compound; symmetry; case; lab value; theory; remark; result
In3AuSr3Ge2(10-10) surface; P-62m, No. 189; 19.6 Å film; -; HSE06; doubtful: it includes the strain energy of another functional's geometry; surface energy 0.75 J/m²
Co2EuP2; I4/mmm, No. 139; -; band gap 0 eV (a metal, no gap); HSE06; -; theoretical band gap 0.00 eV